DFT results

[PBEsol] aluminum antimonate (space group P3221, #154): frequency of the lowest Γ-point optical mode (negative values denote imaginary frequencies) = 21.91 cm^-1, ⟨ε_∞⟩ = 3.071, orientationally averaged refractive index in the long-wavelength limit = 1.752, birefringence Δn (n_e − n_o) = 0.022
[PET-MAD-S 1.6 (machine-learned potential)] In5BN6 (space group P31m, #157): atomic volume = 13 A^3/atom
[rev-vdW-DF2] chromium sulfide bromide (space group Pmmn, #59): lattice parameter a = 3.522 Å, b lattice parameter = 4.708 Å, lattice parameter c = 7.978 Å, theoretical density = 4.116 g/cm^3, mean distance to the closest neighbouring atom = 2.422 Å, shortest center-to-vertex distance in the S coordination polyhedron = 2.380 Å [lab value: a = 3.507, b = 4.748, c = 7.934 Å (orthorhombic FeOCl-type, 160 K, Pmnm setting, neutron powder diffraction, on the paper's own axes), density = 4.099 g/cm³ (single crystal, 294 K, X-ray density, single-crystal X-ray diffraction)]
[PBEsol] ordered KTa0.5Nb0.5O3 (space group Fm-3m, #225): ν_VRH = 0.240, speed of sound (longitudinal, polycrystalline) = 7.858 km s⁻¹, isotropic aggregate V_S = 4.596 km s⁻¹, Debye temperature Θ_D from the average sound velocity = 650.5 K
[MACE-MPA-0 (machine-learned potential)] Si4C3Ge (space group P-43m) (remark: without LO-TO splitting): highest-frequency Γ mode without LO–TO splitting = 586 cm^-1
[LDA] lithium niobate (space group C2/m, #12): computed minimum direct band gap = 3.511 eV [lab value: LiNbO3 (R3c): smallest direct gap = 3.9 eV (single crystal, 298 K, direct transition)]
[PBEsol] niobium, under 5 GPa pressure: atomic volume = 17 A^3/atom [lab value: Nb (Im-3m) at ambient pressure: volume = 18.56 Å³/atom (diffraction)]
[PW91] ordered Ge0.2Si0.8C (space group R3m, #160) (remark: doubtful: it includes the strain energy of another functional's geometry): E_form = -0.1 eV atom⁻¹
[PET-MAD-S 1.6 (machine-learned potential)] antiperovskite Sr3SnO (remark: without LO-TO splitting): highest-frequency Γ mode without LO–TO splitting = 256 cm^-1
[MACE-MPA-0+D3(BJ) (machine-learned potential)] BaPbZr2O6 (space group Amm2, #38), (001) biaxial strain, ε = +3%: strain energy = 21.89 meV atom⁻¹, half-trace of the in-plane stress tensor (compression negative) = 7.471 GPa
[r²SCAN] TiHfCN (space group P4/mmm), -1.6% uniaxial strain along [001]: frequency of the lowest Γ-point optical mode (negative values denote imaginary frequencies) = 221.6 cm^-1
[r²SCAN] Sc3GaH12 (space group R-3m, #166): elastic stiffness constant C33 = 70.23 GPa, elastic stiffness constant C44 = 8.49 GPa, ν_VRH = 0.271, speed of sound (longitudinal, polycrystalline) = 5.856 km s⁻¹, isotropic aggregate V_S = 3.284 km s⁻¹, Debye temperature Θ_D from the average sound velocity = 431.1 K
[PBEsol] ordered Sc0.5In0.5N (space group C2/m, #12): computed minimum direct band gap = 1.438 eV
[PBE] h-scandium nitride (space group P63/mmc, #194) (remark: doubtful): static dielectric constant κ = 34 [lab value: ScN (Fm-3m): static permittivity = 29.5 (film, spectroscopic ellipsometry)]
[PBE+D3(BJ)] ordered SnS1.5Se0.5 (space group Cm, #8), ordering with Cm symmetry, 38% of pairs unlike: atomic volume = 23 A^3/atom
[r²SCAN] tetragonal zirconium oxysulfide (space group P4/nmm, #129), uniaxial strain ε = -1% along [110]: computed bandgap = 1.2 eV
[rSCAN] ordered In0.6Ga0.4P0.4As0.6 (space group R3m, #160): computed bandgap = 0.5 eV
[PBEsol] In2ClBr, sheet, +2% biaxial strain in its plane: electron effective mass m* = 0.30 m₀
[r²SCAN] Ba2SrTi3O9 (space group Pmm2, #25): computed minimum direct band gap = 2.787 eV
[PET-OMAD-S (machine-learned potential)] Ta4WC5 (space group I4/m, #87), uniaxial strain ε = +3% along [001]: strain energy = 15.85 meV atom⁻¹, uniaxial tensile stress (negative in compression) = 15.05 GPa
[r²SCAN] AlBAs2 (space group P-4m2, #115): elastic stiffness constant C33 = 198.9 GPa, elastic stiffness constant C44 = 80.83 GPa, ν_VRH = 0.217, Vickers hardness predicted by an empirical model = 10.32 GPa, speed of sound (longitudinal, polycrystalline) = 6.634 km s⁻¹, isotropic aggregate V_S = 3.989 km s⁻¹
[LDA] In5AlN5P (space group P3m1, #156): atomic volume = 15 A^3/atom
[r²SCAN+rVV10] ordered MoS0.5Se0.5Te (space group P3m1, #156): atomic volume = 22 A^3/atom
[PBE+D3] InN (space group F-43m): atomic volume = 16 A^3/atom [lab value: InN (P63mc): volume = 15.39 Å³/atom (diffraction)]
[r²SCAN+rVV10] YSc2N3 (space group C2/m, #12): computed bandgap = 0.4 eV
[Tersoff (force field)] SiGe (space group P3m1), -0.8% biaxial strain in the (0001) plane: frequency of the lowest Γ-point optical mode (negative values denote imaginary frequencies) = 79.82 cm^-1
[PET-OMat-S (machine-learned potential)] ordered Hf0.5Ti0.5O2 (space group I-4m2, #119), (001) biaxial strain, ε = -1%: atomic volume = 13 A^3/atom
[LDA] Ni3Zn3GaSb (space group Amm2, #38), under 4 GPa pressure: atomic volume = 13 A^3/atom
[r²SCANh] ordered Ge0.9Si0.1 (space group I-4m2, #119), +0.75% [100]/[001] shear strain (remark: doubtful: the step to a band edge, which was taken from another method's bands, may not hold here): computed bandgap = 0.9 eV
[PET-MAD-S 1.6 (machine-learned potential)] ordered Cd0.25Hg0.75S0.75Se0.25 (space group Amm2, #38): E_form = -0.4 eV atom⁻¹
[PBEsol] La2MnFeO6 (space group Fm-3m, #225): computed bandgap = 0.0 eV
[PBEsol] CoAg2Al3 (space group P3m1), spins alternating (0001) planes: near-Fermi-level density of states (DOS, window half-width ≈ 0.4 eV) = 0.594 states/eV per atom, largest single-site spin moment (m_max) = 0.944 μ_B, energy relative to the ferromagnetically initialized state = 19.92 meV per Co atom